Computed values

monoclinic Zn2MoO5 [C2, no. 5], at 6 GPa | HSE06 | a: 10.14 angstrom | b lattice parameter: 3.809 angstrom | length of lattice vector c: 6.119 angstrom | crystallographic density D_x: 5.452 g/cm³ | average nearest-neighbor distance ⟨d_NN⟩: 1.858 angstrom | mean distance d_avg of the 6 nearest atoms from the Zn site: 2.156 angstrom
stibnite antimony trisulfide, +3% biaxial strain in the (001) plane | r²SCAN+D3(BJ) | a: 11.80 angstrom | b lattice parameter: 3.952 angstrom | length of lattice vector c: 10.94 angstrom | crystallographic density D_x: 4.422 g/cm³ | average nearest-neighbor distance ⟨d_NN⟩: 2.510 angstrom | minimum distance from Sb to its nearest neighbors: 2.461 angstrom; vs measured: Sb2S3 (Pnma): a = 11.314, b = 3.837, c = 11.234 Å (293 K, diffraction, on the paper's own axes); unstrained Sb2S3 (black, Pnma): density 4.64 g/cm³ (298 K)
greenockite (cadmium sulfide), -2.25% uniaxial strain along [1-100] | HSE06 | a: 4.111 angstrom | length of lattice vector c: 6.808 angstrom | crystallographic density D_x: 4.738 g/cm³ | average nearest-neighbor distance ⟨d_NN⟩: 2.538 angstrom | minimum distance from S to its nearest neighbors: 2.538 angstrom | longest S bond length in the first coordination shell: 2.550 angstrom; vs measured: unstrained CdS (P63mc): a = 5.83 Å; unstrained CdS (greenockite, P63mc): density 4.8 g/cm³ (specific gravity of mineral)
rhombohedral NbBSe [R-3m, no. 166] | r²SCAN+D3(BJ) | a: 3.238 angstrom | length of lattice vector c: 29.66 angstrom | crystallographic density D_x: 6.758 g/cm³ | average nearest-neighbor distance ⟨d_NN⟩: 2.294 angstrom | minimum distance from Nb to its nearest neighbors: 2.428 angstrom | longest Nb bond length in the first coordination shell: 2.586 angstrom